Calculations on a neutral Cs vacancy in Cs2InCrI6 (Fm-3m) (40-atom cell) with DFT-r2SCAN (remark: not the ground state; doubtful: the moment doesn't fit the electron count, so bands are partly filled on this k-mesh) yield a calculated widest band gap in the vicinity of the Fermi level of 0.396 eV and a calculated E_LUMO − E_HOMO of 0.000 eV.
Calculations on pseudobrookite-type magnesium dititanate with DFT-HSE06 yield a calculated widest band gap in the vicinity of the Fermi level of 4.542 eV and a calculated E_LUMO − E_HOMO of 4.542 eV. Experiment gives MgTi2O5 (Cmcm) a band gap of 3.4 eV (pseudobrookite).
With DFT-HSE06, we obtain for As4Ga3In4P3 (Cm, #8) a calculated widest band gap in the vicinity of the Fermi level of 0.701 eV and a calculated E_LUMO − E_HOMO of 0.701 eV.
With DFT-HSE06, we obtain for Ru on a lattice site in lonsdaleite germanium (1/48 substitution) a calculated widest band gap in the vicinity of the Fermi level of 0.951 eV and a calculated E_LUMO − E_HOMO of 0.951 eV.
With DFT-HSE06, we obtain for hexagonal zinc selenide a calculated widest band gap in the vicinity of the Fermi level of 2.430 eV and a calculated E_LUMO − E_HOMO of 2.430 eV. In the lab, it shows a band gap of 2.8 eV (wurtzite).
With HISS, we obtain for a Se atom occupying a Cl lattice site in a sheet of BrClZr (12.5% Se-doped) (remark: doubtful: the step to a band edge, which was taken from another method's bands, may not hold here) a calculated widest band gap in the vicinity of the Fermi level of 1.069 eV and a calculated E_LUMO − E_HOMO of 1.069 eV.
With DD-r2SCANH, we obtain for a neutral Te monovacancy (7-fold site) in Na2PtTe2 (Cmc2_1, #36) (periodic cell with 30 atoms) a calculated widest band gap in the vicinity of the Fermi level of 0.960 eV and a calculated E_LUMO − E_HOMO of 0.960 eV.
With r2SCAN0, we obtain for Ga8P5Sb3 (R3, #146) a calculated widest band gap in the vicinity of the Fermi level of 0.966 eV and a calculated E_LUMO − E_HOMO of 0.966 eV.
Calculations on a neutral native Al interstitial in Al2CaSe4 (Cccm, #66) (periodic cell with 28 atoms) with PBEsol+D3(BJ) yield a calculated widest band gap in the vicinity of the Fermi level of 1.766 eV and a calculated E_LUMO − E_HOMO of 0.000 eV.
Calculations on InN5Sc4 (R-3m, #166) with DFT-r2SCAN yield a calculated widest band gap in the vicinity of the Fermi level of 0.851 eV and a calculated E_LUMO − E_HOMO of 0.851 eV.
Calculations on a Pb atom occupying a Li lattice site in AsFeHLiO5 (P-1, #2) (1/4 substitution) with DFT-HSE06 (remark: not the ground state) yield a calculated widest band gap in the vicinity of the Fermi level of 1.956 eV, a calculated E_LUMO − E_HOMO of 0.087 eV, a net spin magnetic moment per cell of 19 μB and a largest local magnetic moment (spin contribution) of 4.228 μB.
Calculations on neutral antisite Se on the S sublattice in Pb4SSe2Te (P2/m, #10) (periodic cell with 32 atoms) with DFT-HSE06 yield a calculated widest band gap in the vicinity of the Fermi level of 0.606 eV and a calculated E_LUMO − E_HOMO of 0.606 eV.
Calculations on C substituting for N (4-fold site) in LaTaN2O (P21/m) (1 in 12) with DFT-r2SCAN (remark: doubtful) yield a calculated widest band gap in the vicinity of the Fermi level of 1.333 eV. Experiment gives undoped LaTaN2O (C2/m) a band gap of 1.99 eV (powder, diffuse reflectance).
Calculations on Cd5HgMg2Te8 (Cm, #8) with revTPSS yield a calculated widest band gap in the vicinity of the Fermi level of 1.060 eV and a calculated E_LUMO − E_HOMO of 1.060 eV.
With DFT-r2SCAN, we obtain for a neutral native Ca interstitial in Ca4MgS5 (Immm, #71) (periodic cell with 30 atoms) a calculated widest band gap in the vicinity of the Fermi level of 3.003 eV and a calculated E_LUMO − E_HOMO of 0.000 eV.
With GFN1-xTB (tight binding), we obtain for a Sn atom occupying a Pt lattice site (site 3 of 4) in a sheet of Pt4S3Se5 (1/12 substitution) a calculated widest band gap in the vicinity of the Fermi level of 1.174 eV and a calculated E_LUMO − E_HOMO of 1.174 eV.
Calculations on Cd2MgO4Sn (Amm2, #38) with HSE06+D3(BJ) (remark: doubtful: a label or description may not fit the structure that was computed) yield a calculated widest band gap in the vicinity of the Fermi level of 1.260 eV.
Calculations on an As atom occupying a S lattice site (5-fold site) in GeNa2S3 (P2_1/c, #14) (1/12 substitution) with DFT-r2SCAN (remark: doubtful) yield a calculated widest band gap in the vicinity of the Fermi level of 1.407 eV.
With DFT-r2SCAN, we obtain for an As atom occupying a Ga lattice site in Ga2S2Te (I4_1md, #109) (1/12 substitution) a calculated widest band gap in the vicinity of the Fermi level of 1.828 eV and a calculated E_LUMO − E_HOMO of 1.828 eV.
Calculations on a Pt atom occupying a Sc lattice site (site 1 of 2) in scandium(III) sulfide (Fddd, #70) (1/16 substitution) with r2SCAN+D3(BJ) (remark: doubtful) yield a calculated widest band gap in the vicinity of the Fermi level of 0.917 eV. Experiment gives undoped Sc2S3 (Fddd) a band gap of 2.8 eV.
With DFT-HSE06, we obtain for a C atom occupying a N lattice site in Ba3N2O12Si6 (P-3, #147) (1/4 substitution) a calculated widest band gap in the vicinity of the Fermi level of 3.014 eV, a calculated E_LUMO − E_HOMO of 2.824 eV, a net spin magnetic moment per cell of 1 μB and a largest local magnetic moment (spin contribution) of 0.369 μB. Experiment gives undoped Ba3N2O12Si6 (P-3) an optical gap of 5.25 eV (powder, Tauc plot with exponent 1/2, diffuse reflectance).
Calculations on neutral antisite Sn on the Pd sublattice in PdS4Sn (C2/m, #12) (periodic cell with 36 atoms) with HSE06+D3(BJ) yield a calculated widest band gap in the vicinity of the Fermi level of 1.250 eV and a calculated E_LUMO − E_HOMO of 1.250 eV.
With optB88-vdW, we obtain for a Mn atom occupying a Ge lattice site in indium germanate (Fd-3m, #227) (1/8 substitution) a calculated widest band gap in the vicinity of the Fermi level of 1.214 eV and a calculated E_LUMO − E_HOMO of 1.214 eV. In experiments on undoped In2Ge2O7 (C2/m), the band gap is 4.43 eV.
With DFT-r2SCAN, we obtain for an As atom occupying a Ga lattice site in orthorhombic lanthanum gallate (Pnma, #62) (1/8 substitution) a calculated widest band gap in the vicinity of the Fermi level of 3.249 eV and a calculated E_LUMO − E_HOMO of 3.249 eV. As measured, undoped LaGaO3 (orthorhombic perovskite, Pnma) has a band gap of 4.4 eV.
Calculations on Ge substituting for Al (site 2 of 2) in GaAl6BN8 (P-4m2) (1 in 12) with DFT-PBEsol yield a calculated widest band gap in the vicinity of the Fermi level of 2.600 eV and a calculated E_LUMO − E_HOMO of 0.000 eV.
Calculations on As substituting for Se (site 2 of 4) in CdZn5S2Se4 (P1) (1 in 8) with DFT-HSE06 yield a calculated widest band gap in the vicinity of the Fermi level of 1.975 eV and a calculated E_LUMO − E_HOMO of 0.000 eV.
With WC, we obtain for a Bi atom occupying a Sn lattice site in Br6CdNa2Sn (R3, #146) (1/4 substitution) a calculated widest band gap in the vicinity of the Fermi level of 1.737 eV and a calculated E_LUMO − E_HOMO of 0.000 eV.
Calculations on a C atom occupying a Si lattice site in magnesium orthosilicate (P-3m1, #164) (1/4 substitution) with DSH yield a calculated widest band gap in the vicinity of the Fermi level of 8.634 eV and a calculated E_LUMO − E_HOMO of 8.634 eV. When undoped Mg2SiO4 (Pnma) is measured, the optical gap is 8.4 eV (optical absorption and reflectivity).
Calculations on a neutral Te monovacancy (3-fold site) in aluminum telluride (I4_1md, #109) (periodic cell with 40 atoms) with WC yield a calculated widest band gap in the vicinity of the Fermi level of 0.944 eV and a calculated E_LUMO − E_HOMO of 0.944 eV. Experiment gives undoped Al2Te3 (phase not stated) a band gap of 2.5 eV.
With r2SCANh, we obtain for a Cs atom occupying a Ba lattice site (site 2 of 2) in Ba3O9W2 (R-3m, #166) (1/6 substitution) a calculated widest band gap in the vicinity of the Fermi level of 3.376 eV, a calculated E_LUMO − E_HOMO of 0.000 eV, a net spin magnetic moment per cell of 1 μB and a largest local magnetic moment (spin contribution) of 0.292 μB.
Calculations on an Au atom occupying a Zn lattice site (site 5 of 5) in CdSe4Te2Zn5 (Cm, #8) (1/15 substitution) with DFT-HSE06 yield a calculated widest band gap in the vicinity of the Fermi level of 1.343 eV and a calculated E_LUMO − E_HOMO of 0.000 eV.
Calculations on a neutral I vacancy in a sheet of YInI6 (32-atom cell) with DFT-HSE06 yield a calculated widest band gap in the vicinity of the Fermi level of 1.637 eV, a calculated E_LUMO − E_HOMO of 0.851 eV, a net spin magnetic moment per cell of 1 μB and a largest local magnetic moment (spin contribution) of 0.330 μB.